Simulation summary

cubic K$_3$Bi [Fm-3m, No. 225]
functional: GW (G0W0 from PBEsol)
calculated minimum direct band gap: 0.759 eV

hexagonal Li$_3$P, +1% equibiaxial strain in (11-20)
functional: PBE
calculated minimum direct band gap: 2.124 eV

GeSiO$_4$ [I-4, No. 82]
functional: GW (G0W0 from PBE)
calculated minimum direct band gap: 7.980 eV

HfZrSSe$_3$ [P3m1, No. 156]
functional: PBE+D3(BJ)
calculated minimum direct band gap: 0.926 eV

GeSi5 [Pmma], at 4.5 GPa
functional: GW (G0W0 from PBE)
calculated minimum direct band gap: 1.086 eV

Sn$_2$S$_3$Se [Ima2, No. 46], -0.5% equibiaxial strain in (001)
functional: HSE06@PBE
calculated minimum direct band gap: 1.497 eV

SiO$_2$ [Ibam, No. 72], under an applied pressure of 8 GPa
functional: HSE06@PBE
calculated minimum direct band gap: 7.327 eV
expt.: SiO2 (P42/mnm) at ambient pressure: optical gap 8.75 eV (single crystal, 290 K, optical absorption threshold)

MoSSe, atomically thin sheet
functional: LDA
calculated minimum direct band gap: 1.738 eV

InPb$_2$NbO$_6$ [P4/mmm, No. 123]
functional: r2SCAN
calculated minimum direct band gap: 2.066 eV

Ge$_3$Si$_5$ [Amm2, No. 38], uniaxial strain ε = -2.4% along [010]
functional: r2SCAN
calculated minimum direct band gap: 0.619 eV

La$_2$YLuO$_6$ [P3m1, No. 156], -1% equibiaxial strain in (0001)
functional: PBE
calculated minimum direct band gap: 3.580 eV

anatase-type ZrO$_2$, uniaxial strain ε = +3% along [001]
functional: LDA
calculated minimum direct band gap: 4.219 eV
expt.: unstrained ZrO2 (monoclinic, P21/c): smallest direct gap 5.3 eV (electron energy loss spectroscopy)